{"formula": "Ca3B2N4", "sg": "Cmce", "xc": "DD-r²SCANH", "calculated band gap Eg [eV]": 4.63}
{"formula": "Pb2Cu5Hf8", "sg": "P4_2/mnm", "xc": "r2SCAN meta-GGA", "calculated band gap Eg [eV]": 0.00}
{"formula": "V7BiSr8Rb8O32", "sg": "P1", "xc": "HSE06 hybrid DFT", "calculated band gap Eg [eV]": 3.86}
{"formula": "Ga3IO8", "sg": "Cmmm", "xc": "G0W0 with spin-orbit coupling", "calculated band gap Eg [eV]": 2.37}
{"formula": "Ni7BeSe15S", "sg": "Cm", "xc": "r2SCAN meta-GGA", "calculated band gap Eg [eV]": 0.22}
{"formula": "KBBF (KBe2(BO3)F2)", "sg": "R32", "observed": "optical gap = 8.43 eV (UV absorption edge)", "xc": "HSE06 hybrid DFT", "calculated band gap Eg [eV]": 8.14}
{"formula": "Al7GaSc4Lu4O24", "sg": "P-1", "xc": "HSE06 hybrid DFT", "calculated band gap Eg [eV]": 6.78}
{"formula": "beryllium aluminate (BeAl2O4)", "sg": "P-3m1", "observed": "BeAl2O4 (chrysoberyl, Pnma): band gap = 9.0 eV (single crystal)", "xc": "DD-RSH-CAM", "calculated band gap Eg [eV]": 10.40}
{"formula": "Be8Se3S5", "sg": "P3m1", "xc": "HSE06 hybrid DFT", "calculated band gap Eg [eV]": 3.81}
{"formula": "Nb8BaO14", "sg": "Pbam", "xc": "HSE06 hybrid DFT", "calculated band gap Eg [eV]": 0.90}
{"formula": "Pd2Nd2O7", "sg": "Fd-3m", "xc": "HSE06 hybrid DFT", "remark": "4f levels left out", "calculated band gap Eg [eV]": 2.21}
{"formula": "sodium dimolybdate (Na2Mo2O7)", "sg": "C2/m", "xc": "an optimally tuned hybrid with spin-orbit coupling", "calculated band gap Eg [eV]": 6.08}